Calculated properties

optB88-vdW run on SrBa₂F₆ [P3̄m1, #164], +3.38% shear strain between [0001] and [11-20] finished: computed min. direct gap = 6.693 eV
PBEsol run on ZnAl₂GeN₄ [Pm, #6] finished: computed min. direct gap = 1.516 eV
PBE0@PBE run on greenockite (CdS), +3% uniaxial strain along [11-20], other dimensions held finished: computed min. direct gap = 2.741 eV [experimental value: unstrained CdS (greenockite, P63mc): band gap 2.4 eV]
PBEsol+D3(BJ) run on orthorhombic ZnSiN₂ [Pna2₁, #33] finished: computed min. direct gap = 3.612 eV
PBEsol run on BaCaZrTiO₆ [F4̄3m, #216] finished: computed min. direct gap = 2.384 eV
PBE0@PBE run on Y₂O₃ [P2₁/m, #11], +0.75% biaxial strain in the (010) plane finished: computed min. direct gap = 5.307 eV [experimental value: unstrained Y2O3 (cubic, Ia-3): band gap 5.6 eV]
HSE06@PBE run on ordered Cs₀.₈Rb₀.₂F [C2/m, #12] finished: computed min. direct gap = 7.501 eV
PBE run on WSSe [R3m, #160] finished: computed min. direct gap = 1.806 eV [experimental value: WSSe (alloy, P63/mmc): optical gap 1.77 eV (1 layer, micro-photoluminescence peak)]
GW (G₀W₀@PBE) run on wurtzite MgO finished: computed min. direct gap = 5.550 eV [experimental value: MgO (Fm-3m): band gap 7.8 eV (direct)]
PBEsol run on SrCaZrTiO₆ [P4/n, #85], +1.2% uniaxial strain along [110] finished: computed min. direct gap = 2.672 eV
GLLB-SC run on ZnAl₂O₄ spinel, -0.8% uniaxial strain along [001] finished: computed min. direct gap = 6.480 eV
PBE run on ZnAl₆SiN₈ [Pm, #6], +1.5% biaxial strain in the (010) plane finished: computed min. direct gap = 3.510 eV
HSE06@PBE run on Li₂PbMgP₂O₈ [P3̄, #147], +0.8% uniaxial strain along [11-20] finished: computed min. direct gap = 6.426 eV
HSEsol run on Sc5C3N [P63mc], at 6 GPa finished: computed min. direct gap = 0.225 eV
PBE0@PBE run on InAuP₂O₆ [C2, #5], on the lattice of InAgP2O6 finished: computed min. direct gap = 2.708 eV
HSE06 run on wurtzite Si₀.₅Ge₀.₅, -1.5% uniaxial strain along [1-100] finished: computed min. direct gap = 1.149 eV
PBE+D3(BJ) run on ordered Mg₀.₅Zn₀.₅O [P3m1, #156], -0.8% biaxial strain in the (0001) plane finished: computed min. direct gap = 1.525 eV [experimental value: Mg0.5Zn0.5O (alloy, P63mc): band gap 4.5 eV (film)]
HSE06@PBE run on Pb₃Zn₃TeS₂Se₃ [P31m, #157], on the lattice of Hg3Zn3TeS2Se3 finished: computed min. direct gap = 1.274 eV
HSEsol run on hexagonal WSi₂, +2.4% biaxial strain in the (0001) plane, other dimensions held finished: computed min. direct gap = 0.971 eV
r²SCAN run on MoSeTe, nanosheet finished: computed min. direct gap = 1.494 eV
B3LYP run on In₉Al₂GaTe₃Se₉ [P31m, #157], +2% biaxial strain in the (0001) plane finished: computed min. direct gap = 1.180 eV
PBE run on ScAlO3 [R3c], +1.6% biaxial strain in the (0001) plane, other dimensions held finished: computed min. direct gap = 4.747 eV
LDA run on ordered MoSe₀.₅Te₁.₅ [P3m1, #156] finished: computed min. direct gap = 0.837 eV
r²SCAN run on BaCd₂PAs [P4mm, #99] finished: computed min. direct gap = 0.807 eV